Formula & Symmetry & Case & Method & Computed band gap [eV] & expt. \\
\hline
CaAgGe2 & Pnma & (001) surface, 11.1 Å film & HSE06 & 0.0 & - \\
perovskite CdSnO3(100) surface & - & 5.6 Å thick film & LDA & 0.9 & bulk CdSnO3 (Pnma): optical gap = 3.0 eV (at an unstated temperature) \\
Zr6Mn7 & R-3m & (10-11) surface, 4.2 Å film & HISS & 0.0 & - \\
BaIrRhB2(100) surface & I-4m2 & 7.8 Å thick film & MS-B86bl & 0.0 & - \\